DFT (PBEsol) gives the neutral Zn vacancy (site 2 of 4) in MgZn4O5 (magnesium zinc oxide) in R3m, No. 160 (supercell of 30 atoms) a mean outward displacement of first-shell atoms from the defect site of 0.216 Å and a maximum displacement of a host atom from its unrelaxed position of 0.236 Å.
PBE0@PBE gives the (100) surface of GeSiN2O in P21 (19.3 Å film) a calculated Eg^dir of 5.283 eV.
DFT (PBE) predicts that CsRbAgInCl6 in F-43m has a Debye characteristic temperature from elastic data of 167.6 K.
DFT (PBEsol) predicts that Fe in Fm-3m (remark: doubtful) has a mean atomic volume of 10.0 Å^3/atom. Experiment gives Fe (Fm-3m) a volume of 11.58 Å³/atom (diffraction).
DFT (PBEsol) predicts that BAl2InSb2As2 in Amm2 has a ΔH_mix relative to BAl3Sb2As2 (Amm2) and BIn3Sb2As2 (Amm2) of 14.77 meV/atom.
DFT (PBEsol) predicts that the neutral F vacancy (site 1 of 4) in hexagonal tungsten bronze-type AlF3 (24-atom supercell, F-rich conditions) has an E_form of 6.77 eV.
DFT (PBEsol) gives a film with its surfaces parallel to the (100) planes of Ta-W compound TaW (thickness ≈ 11 Å, Nb substituted for the outermost W) a work function φ of 3.98 eV.
DFT-LDA predicts that Hf2Te3S3 in Pm, No. 6 (remark: doubtful: it includes the strain energy of another functional's geometry) has a formation energy from the elements of -0.94 eV/atom.
MACE-MPA-0 (machine-learned potential) predicts that CoPt3Ni2 in P4/mmm has a mean atomic volume of 13.5 Å^3/atom.
LAK gives Li4Zn4AsP3 in P-43m a CBM effective mass of 0.31 m0.
HSE06@PBE gives PbCl2-type BaCl2 a calculated maximum bandgap in the neighbourhood of the Fermi energy of 6.320 eV and a calculated E_LUMO − E_HOMO of 6.320 eV.
MACE-MPA-0 (machine-learned potential) gives InGa5As6 in Pm a G_VRH of 27.89 GPa and a Young's modulus (Voigt–Reuss–Hill average) of 72.24 GPa.
optB88-vdW gives a sheet of WSSe in Pm (2 layers) (remark: doubtful) an electron affinity (EA) of 3.94 eV.
r2SCAN+D3(BJ)-ATM predicts that a sheet of Hf3Zr2S9Se in Cm (2 layers) has an E_vac − E_VBM of 6.51 eV.
DFT (r2SCAN) predicts that SnZrSi2O8 in Cm, No. 8 (remark: doubtful: it includes the strain energy of another functional's geometry) has a formation energy from the elements of -2.72 eV/atom.
PET-OMAD-S (machine-learned potential) gives the (11-20) surface of Si2CGe in P3m1 (6.9 Å film) a surface energy γ of 0.55 J/m².
SevenNet-l3i5 (machine-learned potential) gives chalcopyrite GaCuSe2 a mean atomic volume of 22.6 Å^3/atom. Measurements on it find a volume of 21.76 Å³/atom (293 K, diffraction).
DFT (PBE) predicts that substitutional Bi on the Sn site in SnMg2GeO6 in R3, No. 146 (site fraction 1/4) has a cell spin magnetic moment of 1 Bohr magnetons and a maximum site-projected spin moment of 0.165 Bohr magnetons.
revPBE gives the (010) surface of FeNiB2 in Pmn21 (10.2 Å film) (remark: doubtful: it includes the strain energy of another functional's geometry) a surface energy γ of 2.42 J/m².
MACE-MPA-0+D3(BJ) (machine-learned potential) predicts that a (001) slab of YNbO4 (yttrium niobium oxide) in P2_1, No. 4 (5.3 Å thin film) has a surface energy γ of 2.24 J/m².
DFT (PBE) predicts that the neutral Si vacancy (site 4 of 5) in GeSi5N8 in Pm, No. 6 (vs. pure elements, 28 atoms/cell) has an E_form of 11.14 eV.
DFT (PBE) predicts that the In6AsP2Sb3(10-10) surface in P31m, No. 157 (20.1 Å thin film) has an E_vac − E_VBM of 4.52 eV.
DFT (PBE) gives the neutral O vacancy (site 2 of 4) in LaYTa2O8 (lanthanum yttrium tantalum oxide) in P2, No. 3 (supercell of 24 atoms) a maximum displacement of a host atom from its unrelaxed position of 0.296 Å.
DFT (PBEsol) predicts that a (100) slab of Pd-Ag compound PdAg3 in I4/mmm, No. 139 (10.3 Å thin film) (remark: doubtful: it includes the strain energy of another functional's geometry) has a surface energy γ of 1.28 J/m².
DFT (PBE) gives a neutral Hg interstitial in Cs-Hg compound CsHg2 in Fd-3m, No. 227 (24-atom supercell, Hg-rich conditions) an E_form of -0.13 eV.
DFT (PBEsol) gives substitutional Se on the S site in pyrite CoS2 (Se doping level: 6.25%) a unit cell dimension a of 5.415 Å, an average distance from the dopant site to its 4 nearest neighbors of 2.319 Å and a change in average atomic volume of 1.195 %.
DFT (PBE) gives the neutral Ge vacancy in WGeSi in I4mm, No. 107 (supercell of 27 atoms) a density of states N(E) averaged over approximately EF ± 0.4 eV of 0.348 states/eV per atom.
DFT (PBE) gives Si substituting for B in GaBP2 in R3m (under +1% of biaxial strain in the (0001) plane ({111} on the underlying cubic axes), 25% Si) a unit cell dimension a of 3.581 Å, a c-axis length of 17.99 Å, an average distance from the dopant site to its 4 nearest neighbors of 2.287 Å and a change in average atomic volume of 1.812 %.
DFT (PBE) predicts that the neutral O vacancy (site 3 of 4) in W2ReO9 (tungsten rhenium oxide) in Cmmm, No. 65 (vs. pure elements, 24 atoms/cell) has an E_form of 4.13 eV.
DFT (PBEsol) predicts that the TiGeSi(110) surface in C2/c, No. 15 (7.6 Å thin film) has a calculated band gap of 0.00 eV.
DFT (PBE) gives In2Al5P7 (indium aluminum phosphide) in Cm, No. 8 a unit cell dimension a of 6.894 Å, a unit-cell edge length b of 3.980 Å and a c-axis length of 22.91 Å.
DFT-LDA gives substitutional Ge on the Ga site (site 2 of 3) in Ga3AlO6 (gallium aluminum oxide) in R3, No. 146 (Ge doping level: 16.7%) (remark: doubtful: the moment doesn't fit the electron count, so bands are partly filled on this k-mesh) a cell spin magnetic moment of 0.727 Bohr magnetons and a maximum site-projected spin moment of 0.411 Bohr magnetons.